DFT results

Ba2MnVO6 (#25) | HSE06 | maximum local spin moment: 3.259 μB
TiIrBr6 (#5) | PBE+rVV10L | net magnetization: 0.1 μ_B/atom
cubic perovskite BaPbO3 | LDA (remark: doubtful) | electronic DOS in a window of about ±0.2 eV centered on the Fermi energy: 0.138 states/eV per atom
In2GeSiO7 (#8) | PW91 | computed direct band gap: 2.577 eV
GaN (P63/mmc) | PBE0@PBE | computed direct band gap: 3.559 eV; vs experiment: GaN (2H, P63mc): band gap 3.39 eV (300 K)
PdCo3GeSi3 (#6) | rev-vdW-DF2 | electronic DOS in a window of about ±0.2 eV centered on the Fermi energy: 0.362 states/eV per atom
ordered Mg0.5Zn0.5I2 (#10) | MACE-MPA-0+D3(BJ) (machine-learned potential) | cell volume per atom: 32 A^3/atom
alpha-AlF3 (#167) | GW (G₀W₀@PBEsol) | computed electronic band gap: 12.6 eV; vs experiment: band gap 11.0 eV (approximate value)
PdNi3 (Cmmm) | MEAM (force field) | bulk modulus B_0: 187 GPa
CuInSe2 (#38) | MACE-MPA-0 (machine-learned potential) | arithmetic mean of the Voigt and Reuss shear moduli: 14.75 GPa | aggregate Young's modulus Y (VRH): 39.99 GPa | frequency of the highest optical mode at Γ in the computed cell: 208.1 cm^-1 | energy relative to the ordered I-42d structure: 55.28 meV/atom | ν_H: 0.356 | longitudinal sound speed in the polycrystalline material: 3.465 km s⁻¹; vs experiment: CuInSe2 (I-42d): shear modulus 21.81 GPa (polycrystal, 295 K, from pulse-echo speeds of sound), Poisson's ratio 0.35 (polycrystal, 295 K, from pulse-echo speeds of sound); CuInSe2 (chalcopyrite, I-42d): Young's modulus 68.8 GPa (ultrasound); CuInSe2 (diamond-like, I-42d): longitudinal speed of sound 3.77 km/s (literature experiment)
ordered In0.25Al0.25Ga0.5As0.5Sb0.5 (#6) | r²SCAN (remark: doubtful: it includes the strain energy of another functional's geometry) | formation energy from the elements: -0.3 eV atom⁻¹
Sr2ScTaO6 (#123), on the lattice of Sr2FeTaO6 | HSE06 | computed direct band gap: 2.723 eV
BiCl3, atomically thin sheet | HSE06 | electron affinity χ: 4.2 eV
GaAl2As3 (#119), +2% uniaxial strain along [001] | PBE+D3(BJ) (remark: without LO-TO splitting) | highest-frequency Γ mode without LO–TO splitting: 390 cm^-1
PtS (P42/mmc) | optB88-vdW | softest optical mode frequency at q = 0 (negative if unstable): 97.60 cm^-1
LiYHfZrO6 (#82) | RPBE | harmonic mean of the directional hole effective masses: 1.230 m0
thortveitite-type Sc2Si2O7, -2% biaxial strain in the (001) plane | rigid-ion Morse (force field) | cell volume per atom: 11 A^3/atom; vs experiment: unstrained Sc2Si2O7 (C2/m): volume 11.47 Å³/atom (diffraction)
ordered In0.375Ga0.625Te0.375Se0.625 (#156) | PBE+D3(BJ) | cell parameter a: 3.979 Å | lattice constant c: 32.92 Å | ρ: 5.411 g/cc | mean nearest-neighbour distance: 2.590 Å | minimum distance from Se to its nearest neighbors: 2.538 Å | distance from Se to its farthest first-shell neighbor: 2.652 Å
ordered ZnS0.75Te0.25 (#8) | PBE0@PBE | computed direct band gap: 2.604 eV
cubic BaTiO3 (Pm-3m), +3% biaxial strain in the (110) plane | CHGNet 0.3.0 (machine-learned potential) | cell volume per atom: 14 A^3/atom; vs experiment: unstrained BaTiO3 (Pm-3m): volume 12.86 Å³/atom (diffraction)
MgZrH6 (#166) | PBEsol | computed electronic band gap: 0.0 eV
HfTi2VSi4 (#25) | r²SCAN | formation energy from the elements: -0.4 eV atom⁻¹
rhombohedral WS2, -4.5% biaxial strain in the (0001) plane | PBE+D3(BJ) (remark: without LO-TO splitting) | highest-frequency Γ mode without LO–TO splitting: 450 cm^-1; vs experiment: WS2 (P63/mmc): highest zone-centre phonon 438 cm⁻¹ (at 300 K, by infrared reflectance, on a pressed pellet)
anti-rutile Ti2N, -3% uniaxial strain along [100] | MACE-MPA-0 (machine-learned potential) | softest optical mode frequency at q = 0 (negative if unstable): 99.98 cm^-1